DFT results

CdZn2In2O6 in R3m, at 10 GPa / HSE06 / cell length a 3.385 angstrom / lattice parameter c 42.12 angstrom / mass per unit volume 6.781 g/cm3 / mean nearest-neighbour distance 2.003 angstrom / shortest O–X distance (X in the first shell) 1.903 angstrom / largest O–ligand distance in the first coordination shell 2.146 angstrom
orthorhombic Cs₂Pd₂PtSe₄ in #69 / HSE06 (remark: doubtful: it includes the strain energy of another functional's geometry) / ΔE_mix vs. Fmmm Cs₂Pt₃Se₄ and Fmmm Cs₂Pd₃Se₄ -2.969 meV per atom
γ-FeSi₂, under biaxial strain of +1.2% in the (001) plane / LDA / D(E) averaged from about 0.2 eV below to about 0.2 eV above EF 0.843 states/eV per atom / ⟨vF⟩ 4.152 10⁵ m/s / elastic strain energy 1.562 meV per atom / average in-plane stress (σxx + σyy)/2 (tensile > 0) 1.873 GPa
Nb6RuAlC4 in P-6m2 / HSE06 (remark: doubtful: it includes the strain energy of another functional's geometry) / formation enthalpy -0.62 eV per atom
monoclinic Ba₂O₃Zn in #15 / PBEsol / mean atomic volume 17.0 Å³ per atom; vs experimental value: volume 17.36 Å³/atom (diffraction)
monoclinic CsH₄N₂Rb in #6 / optB88-vdW / computed lowest direct band-gap energy E_dir 2.041 eV
hexagonal BaNi in #194 / MACE-MPA-0 (machine-learned potential) (remark: without LO-TO splitting) / highest phonon wavenumber at q = 0 (without LO–TO splitting) 212 1/cm
hexagonal B₃Pt in #187 / LDA / D(E) averaged from about 0.2 eV below to about 0.2 eV above EF 0.291 states/eV per atom / ⟨vF⟩ 5.950 10⁵ m/s
orthorhombic Mo₃Nb₃PtTa in #47 / PBEsol / formation enthalpy -0.25 eV per atom
cubic PtSiTi in #216, under 6 GPa / r²SCAN / mean atomic volume 16.3 Å³ per atom
orthorhombic CrIr₆Mo₂Zn₃ in #65 / SevenNet-l3i5 (machine-learned potential) / mean atomic volume 14.5 Å³ per atom
rhombohedral Ba₂PdRh in #160 / HSE06 / D(E) averaged from about 0.2 eV below to about 0.2 eV above EF 0.471 states/eV per atom / ⟨vF⟩ 3.700 10⁵ m/s
tetragonal AuGaNi₂ in #123 / PBEsol / bulk resistivity at room temperature 29.4 micro-ohm cm
rhombohedral ordered In₀.₆Al₀.₄As in #160, under 2 GPa / HSE06 / computed lowest direct band-gap energy E_dir 1.184 eV
cubic ordered Si₀.₅Ge₀.₁₂₅Sn₀.₃₇₅ in #215 / r²SCAN / formation enthalpy 0.14 eV per atom
LaIrPt in Imma / HSE06 (remark: without LO-TO splitting) / highest phonon wavenumber at q = 0 (without LO–TO splitting) 204 1/cm
monoclinic AlInK₂O₄ in #10 / r²SCAN+D3(BJ) / effective mass of electrons 0.36 mₑ
trigonal ordered In₀.₂₅Ga₀.₇₅P in #156, under biaxial strain of -3.6% in the (101̄0) plane / r²SCAN+D3(BJ) (remark: without LO-TO splitting) / highest phonon wavenumber at q = 0 (without LO–TO splitting) 419 1/cm
orthorhombic Al₂As₃In₃P₂ in #44, shear strain of +1.5% between the [100] and [001] directions / r²SCAN / lowest Γ-point phonon frequency excluding acoustic modes (imaginary reported as negative) 48.27 1/cm
tetragonal Pd₂SbSc in #139 / LDA / formation enthalpy -0.87 eV per atom
tetragonal NRuTa in #129 / mBEEF / computed energy band gap 0.00 eV
low cristobalite (O₂Si) / r²SCAN-L / mean atomic volume 13.9 Å³ per atom; vs experimental value: volume 14.35 Å³/atom (diffraction)
AuPd2Sn in I-4m2 / r²SCAN / D(E) averaged from about 0.2 eV below to about 0.2 eV above EF 0.399 states/eV per atom / ⟨vF⟩ 7.753 10⁵ m/s / direction-averaged Drude plasma frequency 6.280 eV / bare in-plane plasma frequency ωp,ab 5.908 eV / ωp ∥ c 6.966 eV / ⟨ρλ⟩ (orientational average) 10.84 10⁻¹⁶ Ω m²
monoclinic Ag₂CdSSe₃Sn in #8 / HSE06 / formation enthalpy -0.45 eV per atom